DFT results

orthorhombic intermetallic LiCa5Hg5Sn (Imm2, no. 44); MACE-MPA-0 (machine-learned potential); volume per atom 26.5 A^3/atom
NaGaTe2 (Cccm); WC; conduction-band effective mass 0.41 m0
monoclinic BiCrCl6 (bismuth chromium chloride) (C2, no. 5), spins up-up-down; DFT-LDA; highest spin magnetic moment among all atomic sites 2.729 μB; magnetic energy difference ΔE vs. the FM-start calculation -2.501 meV per Cr atom
rhombohedral intermetallic La4Zn2In (R-3m, no. 166); DFT (PBEsol); E_f -0.23 eV/atom
orthorhombic intermetallic Zr2NbMn2 (Immm, no. 71); DFT (PBEsol); average DOS within approximately ±0.2 eV of the Fermi level 0.834 states/eV per atom; isotropic shear modulus μ (Hill approximation) 56.39 GPa; Hill-averaged Young's modulus 151.7 GPa; Voigt-Reuss-Hill Poisson ratio ν_VRH 0.345; polycrystalline longitudinal sound velocity 5.583 km/s; vt (polycrystal) 2.717 km/s
monoclinic RuO2 (ruthenium oxide) (C2/m, no. 12), -0.5% biaxial strain in the (001) plane; GFN1-xTB (tight binding); E_strain 0.292 meV/atom; direction-averaged in-plane stress σip (positive for tension) -0.989 GPa
Pd2BiTe (P-6m2); hybrid DFT (HSE06); θD from elastic constants 189.7 K
tetragonal intermetallic LuPt2Al2 (P4/nmm, no. 129); DFT (PBEsol) (remark: doubtful); average DOS within approximately ±0.2 eV of the Fermi level 0.455 states/eV per atom
monoclinic C6Cl2N2S4 (P21/c, no. 14), +2.4% biaxial strain in the (001) plane; HSE06+D3; volume per atom 18.5 A^3/atom [experiment: unstrained C6Cl2N2S4 (P21/c): volume 16.90 Å³/atom (293 K, diffraction)]
rhombohedral ErPtO2 (erbium platinum oxide) (R-3m, no. 166); SevenNet-0 (machine-learned potential); B0 105 GPa
monoclinic Sr2Ni2As2N (C2/m, no. 12); HISS; average DOS within approximately ±0.2 eV of the Fermi level 0.391 states/eV per atom
tetragonal HfVCoSi2 (hafnium vanadium cobalt silicide) (I-4m2, no. 119); DFT (PBEsol); lowest zone-centre optic mode frequency (negative when imaginary) -89.41 1/cm
Ti2Mo2SSe7 (P3m1); r2SCAN+D3(BJ); E_f -0.97 eV/atom
rhombohedral HgZn3STe3 (R3m, no. 160), -0.75% biaxial strain in the (0001) plane; DFT (PBEsol); E_strain 0.985 meV/atom; direction-averaged in-plane stress σip (positive for tension) -0.698 GPa
trigonal intermetallic AuIn2SnBi (P3m1, no. 156); DFT-LDA; volume per atom 25.9 A^3/atom
rhombohedral KUF6 (potassium uranium fluoride) (R-3, no. 148); N12; C44 4.21 GPa; highest spin magnetic moment among all atomic sites 1.068 μB; Voigt-Reuss-Hill Poisson ratio ν_VRH 0.277; polycrystalline longitudinal sound velocity 1.934 km/s; vt (polycrystal) 1.074 km/s; θD from elastic constants 138.2 K
La2Rh4PdBi3 (P-4m2); DFT (PBEsol); lowest zone-centre optic mode frequency (negative when imaginary) 39.74 1/cm
hexagonal Ru3Ge (ruthenium germanide) (P63/mmc, no. 194); DFT-LDA; E_f 0.12 eV/atom
monoclinic Bi6Se5 (bismuth selenide) (C2/m, no. 12); hybrid DFT (HSE06); theoretical energy band gap 0.00 eV
WNi3 (P63/mmc), +3.6% biaxial strain in the (11-20) plane; DFT-LDA; average DOS within approximately ±0.2 eV of the Fermi level 0.904 states/eV per atom
monoclinic CoPSe (P21/c, no. 14), at 12 GPa; WC; theoretical energy band gap 0.00 eV
tetragonal TiMoN2 (titanium molybdenum nitride) (P4/mmm, no. 123); MACE-MPA-0 (machine-learned potential); volume per atom 9.8 A^3/atom
tetragonal intermetallic TiIrRhIn (I-4m2, no. 119); optB86b-vdW; average DOS within approximately ±0.2 eV of the Fermi level 0.312 states/eV per atom; ⟨vF⟩ 6.021 10⁵ m/s
tetragonal Cd4Sb2S (I4/mmm, no. 139), on the lattice of Ca4Sb2S; DFT (PBEsol); average DOS within approximately ±0.2 eV of the Fermi level 0.541 states/eV per atom
CaFeOTe (P21/m), -2% biaxial strain in the (001) plane; hybrid DFT (HSE06); theoretical energy band gap 2.50 eV
LuNi2 Laves phase (Fd-3m); hybrid DFT (HSE06); average DOS within approximately ±0.2 eV of the Fermi level 0.421 states/eV per atom
tetragonal Ba2ZrGeO6 (P4/mmm, no. 123); MS1; E_f -2.87 eV/atom
rhombohedral MgO (magnesium oxide) (R3m, no. 160); PET-OMat-S (machine-learned potential); volume per atom 12.3 A^3/atom [experiment: MgO (Fm-3m): volume 9.44 Å³/atom (diffraction)]
Ti4TaSi5 (P4/mmm); DFT (r2SCAN); reflectivity R(λ = 589 nm) 67.52 %; refractive index at 589 nm 2.311; imaginary refractive index (589 nm) 4.183; refractive index at 193 nm 1.837; imaginary refractive index (193 nm) 2.742
orthorhombic Y4Sb3Se (Pmm2, no. 25); hybrid DFT (HSE06); average DOS within approximately ±0.2 eV of the Fermi level 0.252 states/eV per atom
SrCaBi6 (Cmmm), Cmmm order; MACE-MPA-0 (machine-learned potential); E_f -0.43 eV/atom
La2RhPt3Pb4 (P-4m2); DFT (PBEsol); E_f -0.48 eV/atom